Task: estimate the HSE06+D3 result for Ca2TeI2 (R-3m, No. 166).
Answer: calculated VBM–CBM gap 3.32 eV

Task: estimate the derived from AMSET without the carriers' screening of phonons (r2SCAN's bands fitted to HSE06's, with spin-orbit coupling), and from the phonons' Boltzmann equation (r2SCAN+rVV10) result for HgMg3Te4 (P-43m, No. 215).
Answer: peak n-type ZT at room temperature with the calculated lattice thermal conductivity 0.0428

Q: What does r2SCAN+rVV10 give for SnAg3Te4 (I-42m, No. 121)?
A: The G is 9 GPa and the E-modulus is 25 GPa.

Q: What does r2SCAN+rVV10 give for a SnAu2SeS2(100) slab (Cmc2_1, No. 36)?
A: The VBM depth below vacuum is 6.16 eV.

Q: What does G0W0 from r2SCAN give for lautite (CuAsS)?
A: The G0W0 electron lifetime at 2 eV is 14.9 fs, the G0W0 electron inelastic mean free path at 2 eV is 5.2 nm, the G0W0 electron inelastic mean free path at 5 eV is 1.68 nm, the quasihole lifetime at 2 eV from one-shot GW is 16.1 fs and the inelastic scattering length of holes at 2 eV in the G0W0 approximation is 3.9 nm.

Task: estimate the r2SCAN+rVV10 result for InCdSbSe (R3m, No. 160).
Answer: net magnetic moment μ 0.00 μ_B/atom

Task: estimate the r2SCAN+rVV10 result for ZnAg2SiS4 (Pc, No. 7).
Answer: net magnetic moment μ 0.00 μ_B/atom

Q: What does r2SCAN give for a Ga4Co2Mn(111) slab (P4/mmm, No. 123)?
A: The vacuum work function is 4.32 eV.

Task: estimate the MPB, on r2SCAN with the gap of HSE06 result for MoLaN3 (C2/c, No. 15).
Answer: minimum wavelength for anomalous GVD in a waveguide 697 nm

Task: estimate the HSE06 result for AlSmCaO4 (I4mm, No. 107) (temperature: 300).
Answer: component of the lattice thermal conductivity tensor along c at room temperature (DFT-HSE06, BTE) 5.34 W/(m·K)

Task: estimate the r2SCAN+rVV10 result for As4S4 (C2/c, No. 15).
Answer: enthalpy of formation -0.16 eV/atom
Experiment gives As4S4 (C2/c) a formation enthalpy of -134.7 kJ/mol (298.15 K, fluorine bomb calorimetry).

Q: What does r2SCAN give for MoSc2 (I4/mmm, No. 139)?
A: The volume is 21.0 Å³/atom.

Task: estimate the r2SCAN result for MnBaAsF (P4/nmm, No. 129).
Answer: net magnetic moment μ 0.00 μ_B/atom

Q: What does Boltzmann equation in r2SCAN+U give for delafossite FeCuO2 (remark: without scattering by spins)?
A: The lattice thermal conductivity anisotropy κ_max/κ_min at room temperature (r2SCAN+U, BTE) is 1.90, the r2SCAN+U BTE phonon thermal conductivity κ_ph in the direction of poorest heat conduction at room temperature is 17.14 W/(m·K) and the average lattice thermal conductivity at room temperature (r2SCAN+U) is 22.28 W/(m·K).
Measurements on it find a thermal conductivity of 6 W/(m K) (304 K).

Q: What does HSE06 with spin-orbit coupling where it matters give for Cd3SbI2Cl (Pm, No. 6)?
A: The CBM effective mass is 0.21 m_e.

Q: What does r2SCAN+U give for CaNiC2O6 (R-3, No. 148) (remark: without LO-TO splitting)?
A: The highest phonon wavenumber at q = 0 (without LO–TO splitting) is 1437 1/cm.

Task: estimate the r2SCAN+U result for Cu2SrRaO4 (P4/mmm, No. 123).
Answer: bulk modulus 114 GPa

Q: What does HSE06 give for RhBiS (P2_13, No. 198)?
A: The calculated VBM–CBM gap is 0.94 eV.

Q: What does HSEsol give for wurtzite ZnO (P63mc)?
A: The static ε_r is 8.1.
Measurements on it find a static permittivity of 8.5 (wurtzite, 298 K).

Q: What does phonons at Γ and the response to a field (r2SCAN+rVV10) give for Bi3InS6 (R3m)?
A: The ε_static as supplied to AMSET is 44.7 and the effective polar optical phonon energy ħω_po is 31 meV.

Q: What does r2SCAN give for Ba5Sb3O (I4/mcm, No. 140)?
A: The G is 20 GPa and the E-modulus is 50 GPa.

Task: estimate the r2SCAN+rVV10 result for the (11-20) surface of CaO (P63/mmc).
Answer: surface energy γ 1.00 J m⁻²
When CaO (Fm-3m) is measured, the mean surface energy is 1.31 J/m² (heat of solution).

Task: estimate the r2SCAN+rVV10 result for WTaKO6 (Ima2, No. 46).
Answer: net magnetic moment μ 0.00 μ_B/atom

Task: estimate the r2SCAN+rVV10 result for Ca2BaP2 (P-3m1, No. 164).
Answer: enthalpy of formation -1.36 eV/atom